Computed values

CaAu<sub>2</sub>Ge<sub>2</sub> (space group I4/mmm) was studied in OFR2, where its volume equals 20 Å³ per atom. As measured, it has a volume of 20.08 Å³/atom (diffraction).
Within rev-vdW-DF2, TiRuIrAl (space group F-43m) is found to have a volume of 14 Å³ per atom.
ordered CoNiAs<sub>0.25</sub>P<sub>0.75</sub> (space group I4mm) (at 10 GPa) was studied in r²SCAN-L, where its density of states within about 0.4 eV of the Fermi level equals 0.361 states/eV per atom.
trinickel boride (space group R-3c) was studied in rMS-RPBEl, where its density of states within about 0.2 eV of the Fermi level equals 0.464 states/eV per atom.